- Hg1 Se2 Te2 Zn3 in R3m, rhombohedral, uniaxial strain ε = +1% along [1-100]: PBEsol elastic strain energy 0.392 meV atom⁻¹, uniaxial normal stress (compression negative) 0.514 GPa
- Co1 Ga3 Ni2 in P4/mmm, tetragonal, at 2 GPa: SevenNet-0 (machine-learned potential) mean atomic volume 12.1 Å³ per atom
- Cd1 O2 Rb2 in Ibam, orthorhombic: HSE06 (remark: doubtful) hole effective mass (harmonic mean over directions) 3.212 m_0
- ScZrP2 in C2/m: PBEsol mean atomic volume 17.9 Å³ per atom
- Ba1 Bi2 O3 S3 in Cm, monoclinic: r2SCAN mean atomic volume 22.0 Å³ per atom
- Se5 Te1 Ti3 in P3m1, trigonal: HSE06+D3(BJ) (remark: doubtful: it includes the strain energy of another functional's geometry) ΔH<sub>f</sub> -1.19 eV per atom
- Ga1 Ta1 Ti1 Zn1 in I-4m2, tetragonal: rev-vdW-DF2 density of electronic states g(E) within roughly 0.2 eV on either side of the Fermi level 0.579 states/eV per atom, average v<sub>F</sub> 4.199 10⁵ m/s
- NaPH2 in Imm2: HSE06 theoretical band gap 2.81 eV
- Cd2 Hg2 Se1 Te3 in Pmm2, orthorhombic: TPSSh theoretical smallest direct gap 0.484 eV
- Ir1 Mo3 Pt2 in P4/mmm, tetragonal: r2SCAN ΔH<sub>f</sub> -0.30 eV per atom
- Cl2 F1 Sr1 Tl1 in P2<sub>1</sub>/m, monoclinic: mTASK theoretical band gap 7.04 eV
- Al2 Ga1 N3 in I-4m2, tetragonal: B3LYP theoretical smallest direct gap 5.096 eV [experimental value: Al2 Ga1 N3 (alloy, P63mc): band gap 4.87 eV (film, optical transmittance and reflectance)]
- La2 O2 Sb1 in I4/mmm, tetragonal: r2SCAN ΔH<sub>f</sub> -2.95 eV per atom
- In2Ga2AsP2Sb in P2, +2% biaxial strain in the (100) plane: r2SCAN (remark: without LO-TO splitting) highest-frequency Γ mode without LO–TO splitting 305 cm-1
- Mn1 Ni1 Rh1 Ta1 in I-4m2, tetragonal: PBEsol+SOC density of electronic states g(E) within roughly 0.4 eV on either side of the Fermi level 0.838 states/eV per atom, largest on-site spin moment 2.390 μ_B, maximum absolute m<sub>orb</sub> over all atomic sites 0.034 μ_B
- B7 N1 P6 in I-4m2, tetragonal: GW (G₀W₀@r2SCAN) theoretical band gap 1.33 eV